Calculated properties

Crystal, Symmetry, Case, experiment, Functional, Remark, Result
Mg3Hg2STe4, R3m, -, -, vdW-DF-C09, -, cell volume per atom 32.1 A^3/atom
Ba3Sc2HfO9, P-3m1, "+1% biaxial strain in the (0001) plane, other dimensions held", -, DFT (r2SCAN), -, average nearest-neighbor distance ⟨dNN⟩ 2.262 Å; minimum distance from Sc to its nearest neighbors 2.108 Å; maximum distance from Sc to its first-shell neighbors 2.128 Å
AuZn3, Pmm2, -, "AuZn3 (primitive cubic, Pm-3n): band gap 0 eV (a metal, no gap)", hybrid DFT (HSE06), -, calculated bandgap energy 0.00 eV
cubic perovskite KZnF3, -, -, -, DFT (PBEsol), -, E_f -2.56 eV per atom
Ca2SbH, P4/nmm, -, -, rSCAN, doubtful: it includes the strain energy of another functional's geometry, E_f -1.04 eV per atom
MnRhP, P-62m, -, -, SevenNet-l3i5 (machine-learned potential), -, single-crystal elastic constant C44 16.38 GPa; ν (Hill average) 0.418; aggregate compressional wave velocity VP 5.426 km/s; polycrystalline shear wave velocity 2.035 km/s; Debye characteristic temperature from elastic data 294.6 K
C5H8NO3PS, P21/c, pressurized to 4.5 GPa, -, r2SCAN+D4, -, directional harmonic mean hole mass ⟨1/mh*⟩⁻¹ 3.283 m₀
Ca2HfBiO6, R3, +3% uniaxial strain parallel to [1-100], -, DFT (r2SCAN), -, calculated bandgap energy 0.00 eV
V3S5Se, P3m1, -, -, SevenNet-l3i5 (machine-learned potential), doubtful: it includes the strain energy of another functional's geometry, E_f -0.84 eV per atom
Ni3Sb2, Ibam, under biaxial strain of +2% in the (001) plane, -, mBEEF, -, electronic DOS in a window of about ±0.2 eV centered on the Fermi energy 0.436 states/eV per atom
Ti2WMoSe8, Cm, -, -, hybrid DFT (HSE06), -, calculated bandgap energy 0.00 eV
La2Ir4GeSi3, P-4m2, "-3.6% biaxial strain in the (001) plane, other dimensions held", -, DFT (PBEsol), doubtful, electronic DOS in a window of about ±0.2 eV centered on the Fermi energy 0.564 states/eV per atom
TiAu2, I4/mmm, -, volume 16.74 Å³/atom (diffraction), DFT (r2SCAN), -, cell volume per atom 16.9 A^3/atom
CoPdAu2Sn4, C2/m, "-2.4% equibiaxial strain in (100), other strain components zero", -, DFT (r2SCAN), -, electronic DOS in a window of about ±0.2 eV centered on the Fermi energy 0.458 states/eV per atom; E(ε) − E(0) 19.24 meV/atom; mean in-plane stress (negative in compression) -6.682 GPa
Sn2BeCd3Se6, P3m1, -, -, hybrid DFT (HSE06), -, crystallographic density Dx 4.977 g/cm3; average nearest-neighbor distance ⟨dNN⟩ 2.581 Å; length of lattice vector a 4.186 Å; unit-cell parameter c 23.25 Å; ⟨d⟩ from the Sn site to its 4 NNs 2.927 Å
CsY2TlS4, P-6m2, -, -, PET-MAD-S 1.6 (machine-learned potential), -, bulk modulus K 45 GPa